DFT results

Formula & Space group & Case & Theory & Theoretical smallest direct gap [eV] & lab value \\
\hline
GeO$_{4}$Sn & I4$_{1}$md & +3% biaxial strain parallel to (001) & r2SCAN meta-GGA & 1.578 & - \\
zinc metastannate & R$\bar{3}$ & lattice parameters set to ZnGeO$_{3}$ values & PBE+U & 2.919 & unstrained ZnSnO3 (R-3): band gap = 3.7 eV (powder, optical absorption) \\
Ge3Si7 & Cm & - & DFT (PBE) & 0.963 & - \\
3R-WS2 & R3m & at 1 GPa & TPSS & 1.981 & WS2 (3R, R3m) at ambient pressure: smallest direct gap = 2.06 eV (77 K, A exciton transition energy, exciton binding not added) \\
wurtzite magnesium oxide & P6$_{3}$mc & -1.5% biaxial strain parallel to (11$\bar{2}$0) & DFT (PBE) & 3.507 & unstrained MgO (magnesia, Fm-3m): band gap = 7.8 eV \\
wurtzite GeSi & - & - & DFT (PBE) & 0.379 & - \\
AlInN$_{3}$Sc & P3m1 & - & optB88-vdW & 2.288 & - \\
BaAl2SnO6 & I-42m & on the lattice of SrAl2SnO6 & mBJ & 2.434 & - \\
InGaSe2 & I4/mcm & +2.4% uniaxial strain along [100], other dimensions held & DFT (PBE) & 0.490 & - \\
AlGa$_{2}$In$_{3}$P$_{6}$ & P3m1 & +2.4% biaxial strain parallel to (0001) & rev-vdW-DF2 & 0.525 & - \\
rutile germanium dioxide & - & - & GW (G0W0 from PBE) & 2.764 & optical gap = 5.35 eV (rutile, direct-allowed transition) \\
cubic cesium hexafluoroaluminate & - & under uniaxial strain of -1% in the [111] direction & HSE06 hybrid DFT & 8.741 & - \\
HfSiO4 & C2/c & on the lattice of GeSiO4 & DFT (PBEsol) & 4.212 & - \\
aluminum arsenide & - & uniaxial [111] strain of +1.5%, laterally clamped & HSE06@PBE & 2.590 & unstrained AlAs (zincblende, F-43m): smallest direct gap = 3.02 eV (300 K, earlier measurement quoted from literature) \\
S$_{5}$Se$_{3}$Sn$_{4}$ & Cm & -1.5% (001) biaxial strain, out-of-plane dimension fixed & PBE0@PBE & 1.829 & unstrained SnS1.25Se0.75 (alloy, P-3m1): optical gap = 1.71 eV (300 K, piezoreflectance) \\
HfO$_{6}$Sr$_{2}$Zr & Amm2 & - & HSE06@PBE & 5.747 & - \\
In2AlSb3 & Imm2 & - & r2SCAN meta-GGA & 0.619 & - \\
orthorhombic CaCl2 & Pnnm & +2% biaxial strain in the (100) plane, other dimensions held & MS2 & 6.072 & unstrained CaCl2 (Pnnm): band gap = 10.5 eV (single crystal, XPS and quantum yield) \\
InN$_{2}$Sc & P3m1 & at 9 GPa & GW (G0W0 from PBE) & 1.577 & - \\
phoenicochroite (CrO$_{5}$Pb$_{2}$) & - & under uniaxial strain of +1.6% in the [100] direction & HSE06 hybrid DFT & 3.036 & - \\
2H-gallium(II) sulfide & - & +3% (0001) biaxial strain, out-of-plane dimension fixed & PBE+D3(BJ) & 1.055 & unstrained GaS (hexagonal, P63/mmc): smallest direct gap = 3.05 eV \\
sinoite (disilicon dinitride oxide) & - & under uniaxial strain of +2.4% in the [010] direction & r2SCAN meta-GGA & 5.366 & - \\
tungsten trioxide & P$\bar{4}$2$_{1}$m & +1.2% biaxial strain parallel to (001) & DFT (PBE) & 1.545 & unstrained WO3 (P21/c): smallest direct gap = 3.5 eV (direct optical gap, photoelectrochemical) \\
SnSi5Ge6 & Cm & +1% uniaxial strain along [010], other dimensions held & DFT (PBEsol) & 0.363 & - \\
Y3BiO4Se2 & Amm2 & -1% biaxial strain in the (010) plane & PBE0@PBE & 3.772 & - \\
S$_{7}$SeSn$_{4}$ & P3m1 & under uniaxial strain of +4.5% in the [0001] direction & PBE+D3(BJ) & 1.102 & - \\
Ca$_{2}$O$_{6}$SnZr & I4/m & - & mBJ & 5.306 & - \\
BrMgNZn & R3m & at 1.5 GPa & HSE06@PBE & 2.611 & - \\
Al$_{2}$AsP & R3m & under uniaxial strain of -1.5% in the [0001] direction & HSE06@PBE & 2.943 & - \\
RbPb2O6I & Fm-3m & - & r2SCAN meta-GGA & 2.290 & - \\
Au$_{3}$CsSe$_{2}$ & P$\bar{3}$m1 & -2.25% biaxial strain parallel to (10$\bar{1}$0) & GW (G0W0 from PBE) & 2.055 & - \\
CdZn3Te4 & Cm & - & PBE0@PBE & 2.566 & - \\